Simulation summary

Ti4Ni4In2BiSb (space group I-4, No. 82) was studied in HSEsol, where its calculated smallest direct gap equals 0.576 eV.

Within rSCAN, RbCdIrBr4Cl2 (space group C2) is found to have a calculated smallest direct gap of 2.290 eV.

Within DSH, Ag2HgGeS4 (space group I-42m) (-1% biaxial strain in the (001) plane) is found to have a calculated smallest direct gap of 1.645 eV.

Within rev-vdW-DF2, Sb2Se2Te (space group R3m, No. 160) (uniaxially strained by +1% along [0001]) is found to have a calculated smallest direct gap of 0.351 eV.

Within DFT-HSE06, LuFCl2 (space group C2/c) (at 8 GPa) is found to have a calculated smallest direct gap of 6.398 eV.

Within r²SCAN+D3(BJ), MgS (space group P4/nmm, No. 129) is found to have a calculated smallest direct gap of 3.172 eV.

In2Ga2S5Se (space group C2, No. 5) (-4.5% uniaxial deformation along [100], cell otherwise fixed) was studied in DFT-HSE06, where its calculated smallest direct gap equals 1.434 eV, its strain energy equals 20.14 meV atom⁻¹ and its uniaxial stress (tension positive) equals -7.317 GPa.

Within evGW@r²SCAN, Sr2ZnTe2F2 (space group P-4m2, No. 115) is found to have a calculated smallest direct gap of 3.650 eV.

Be2Si2P3Sb (space group C2, No. 5) was studied in HISS+SOC, where its calculated smallest direct gap equals 1.675 eV and its harmonic mean of the directional hole effective masses equals 0.276 m0.

NaYIn2Cl6 (space group R3, No. 146) was studied in DFT-HSE06, where its calculated smallest direct gap equals 4.699 eV, its harmonic mean of the directional hole effective masses equals 2.245 m0, its Hill shear modulus equals 6.14 GPa, its aggregate Young's modulus Y (VRH) equals 16.15 GPa, its elastic modulus C11 equals 26.45 GPa and its elastic modulus C12 equals 15.91 GPa.

Ba2LaTaS6 (space group R-3, No. 148) was studied in DSH, where its calculated smallest direct gap equals 2.308 eV.

HgCd3STe3 (space group P3m1) was studied in MS-B86bl (remark: doubtful: the gap is so narrow that the bands may be crossed or inverted), where its calculated smallest direct gap equals 0.047 eV.

AlBNP (space group Pmc21, No. 26) (under biaxial strain of +2% in the (001) plane) was studied in DFT-HSE06, where its calculated smallest direct gap equals 1.606 eV.

Within DFT-HSE06, NaAuS (space group Cmcm, No. 63) is found to have a calculated smallest direct gap of 3.168 eV.

SrBiBS4 (space group C2/m) (+2.4% biaxial strain in the (100) plane) was studied in DFT-HSE06, where its calculated smallest direct gap equals 2.773 eV.

In3GaAl2Sb6 (space group P-4m2, No. 115) was studied in evGW@r²SCAN, where its calculated smallest direct gap equals 1.057 eV.

Within PBE0, ordered Sn0.6Si0.3Ge0.1 (space group R3m, No. 160) (under 1.5 GPa) is found to have a calculated smallest direct gap of 0.858 eV.

Within DFT-PBEsol, TiAs2O6F2 (space group P-3m1) (on the lattice of HfAs2O6F2) is found to have a calculated smallest direct gap of 2.193 eV.

Cd2SiO4 (space group P-3m1, No. 164) was studied in DFT-HSE06, where its calculated smallest direct gap equals 2.979 eV.

Within r²SCANh, H2P2ZrO6 (space group P-3m1, No. 164) is found to have a calculated smallest direct gap of 5.899 eV.

Experiment gives LuVO4 (I41/amd) at ambient pressure a band gap of 3.8 eV (single crystal). Within HSE12s, scheelite-type LuVO4 (space group I41/a, No. 88) (under 5 GPa) is found to have a calculated smallest direct gap of 4.770 eV.

Experiment gives CdS (P63mc) a band gap of 2.58 eV (at 1.3 K). Within DFT-HSE06, CdS (space group R3m) is found to have a calculated smallest direct gap of 2.179 eV.

BiTlF6 (space group R-3, No. 148) (under biaxial strain of -1.2% in the (10-10) plane) was studied in DFT-r2SCAN, where its calculated smallest direct gap equals 3.564 eV.

Within WC, AgZnVO4 (space group I-4, No. 82) is found to have a calculated smallest direct gap of 2.380 eV.